Calculated properties

Q: What does r2SCAN+U give for FeAlO3 in P2/c?
A: The largest atomic magnetic moment is 3.88 Bohr magnetons, the magnetisation μ_0M is 0.00 T and the magnetic energy difference ΔE = E_other − E_FM (lowest-energy other order) is -224.7 meV per magnetic atom.
Experimentally, FeAlO3 (orthorhombic, Pna21) has a saturation moment per atom of 0.08 μB (powder, approximate, spontaneous magnetization per Fe).

Q: What does r2SCAN+DMFT at 600 K with a fixed double counting give for Ba2Fe3IrAs4 in Ibam?
A: The magnetic-ion contribution to the states at the poorer edge of the DMFT gap (0 if there is no gap or a wide band sets it) is 0.00 %.

Task: estimate the r2SCAN+U result for CaCrSi2O6 in C2/c.
Answer: E_form -3.0 eV/atom

Task: estimate the hybrid DFT (HSE06) result for Cs3Fe2GaO6 in P21.
Answer: computed min. direct gap 4.69 eV

Q: What does DFT (r2SCAN) give for Ba3MgTe4 in Pnma?
A: The mean atomic volume is 40 Å³/atom.

Task: estimate the r2SCAN+U result for CaNiScO4 in P21/c.
Answer: net spin moment 0.0 μB/atom

Task: estimate the DFT (r2SCAN) result for Ca3Sc in P4/mmm.
Answer: density 1.83 g/cm^3, energy above the convex hull of competing phases 199 meV/atom, cohesive energy 2.37 eV/atom and N(E_F) 0.79 per eV per atom

Task: estimate the r2SCAN+U result for MgFeVO4 in Imma.
Answer: mean atomic volume 11 Å³/atom

Task: estimate the DFT (r2SCAN) result for Ti3Mo in R-3m.
Answer: shear modulus 34 GPa and elastic modulus (E) 94 GPa

Task: estimate the HSEsol result for La6In2BCl in Fm-3m.
Answer: computed energy gap 0.0 eV

Task: estimate the DFT (r2SCAN) result for Si7C (311) in P-43m.
Answer: E_surf 1.3 J/m²

Q: What does DFT (r2SCAN) give for Ba3Cu2Ga in C2/m?
A: The E_form is -0.2 eV/atom.

Q: What does r2SCAN+U give for CoGaO3 in C2/m (no spin)?
A: The computed energy gap is 2.1 eV.

Task: estimate the hybrid DFT (HSE06) result for Mg4VO5 in R-3m.
Answer: computed energy gap 3.2 eV

Q: What does DFT (r2SCAN) give for FeBe2Si in Fm-3m?
A: The net spin moment is 0.0 μB/atom.

Q: What does r2SCAN+U give for MnInBO5 in C2/c?
A: The E_form is -2.1 eV/atom.

Q: What does DFT (r2SCAN) give for CoPdGe2 in P21/m?
A: The density is 8.89 g/cm^3, the cohesive energy is 4.39 eV/atom and the N(E_F) is 0.261 per eV per atom.

Task: estimate the r2SCAN+U result for Ba4Mo2ReO12 in R-3m.
Answer: stabilisation energy of the lowest-energy order found (collinear or non-collinear) with respect to the candidate's own magnetic order 13.6 meV per magnetic atom, noncollinear stabilization energy with the crystal structure held fixed 9.0 meV per magnetic atom, spin-spin angle θ_ij of the nearest noncollinear pair 120 degrees, noncollinear stabilization energy relative to the most stable collinear configuration 9.0 meV per magnetic atom, E(lowest coplanar or collinear) − E(noncoplanar) 0.0 meV per magnetic atom and energy of the FM state above the lowest magnetic order (collinear or noncollinear) 124 meV per magnetic atom

Task: estimate the DFT (r2SCAN) result for InWN3 in C2/c.
Answer: mean atomic volume 14 Å³/atom

Q: What does DFT (r2SCAN) give for ZnGe2MoO8 in P2?
A: The density is 6.02 g/cm^3, the energy above the convex hull of competing phases is 76 meV/atom and the cohesive energy is 4.96 eV/atom.

Task: estimate the r2SCAN+rVV10 result for ZnBe2Te3 in I-4m2.
Answer: E_form -0.5 eV/atom

Q: What does r2SCAN+rVV10 give for BaYCuTe3 in Cmcm?
A: The density is 6.03 g/cm^3, the energy above the convex hull of competing phases is -34 meV/atom and the cohesive energy is 4.52 eV/atom.

Q: What does DFT (r2SCAN) give for Mg3TiPd4SbTe3 in P-43m?
A: The mean atomic volume is 21 Å³/atom.

Q: What does r2SCAN+U give for CuFeRu2O6 in R3?
A: The E_form is -1.2 eV/atom.

Q: What does DFT (r2SCAN) give for beta-magnesium antimonide (111)?
A: The E_surf is 0.4 J/m².

Task: estimate the r2SCAN+rVV10 result for PtSb2S4 in Pnma.
Answer: density 5.77 g/cm^3, energy above the convex hull of competing phases 67 meV/atom and cohesive energy 3.74 eV/atom

Q: What does hybrid DFT (HSE06) give for CuBS2 in Pna21?
A: The computed min. direct gap is 3.50 eV.
In experiments on CuBS2 (I-42d), the optical gap is 3.61 eV (at an unstated temperature, by diffuse reflectance, on a powder).

Task: estimate the G₀W₀@HSE06 result for RbKS2 in P-62m.
Answer: smallest direct quasiparticle gap from G0W0 on top of HSE06 4.67 eV and minimum direct gap minus fundamental gap (G0W0 on HSE06) 0.19 eV

Q: What does r2SCAN+U give for Pt2CrTiO6 in P-1?
A: The absolute spin polarisation at the Fermi level is 5 % and the magnetic energy difference ΔE = E_other − E_FM (lowest-energy other order) is -47 meV per magnetic atom.

Q: What does BEEF-vdW against the same mixture relaxed again give for ZrNiAg2 in Cmcm (compare: mixture)?
A: The BEEF-vdW energy relative to the mixture of competing phases is 18 meV/atom.

Q: What does DFT (r2SCAN) give for Y2ZnGeO6 in Ibca?
A: The net spin moment is 0.0 μB/atom.

Task: estimate the DFT (r2SCAN) result for LaCuSi in Pmma (no spin).
Answer: density 5.93 g/cm^3, cohesive energy 4.69 eV/atom and N(E_F) 0.531 per eV per atom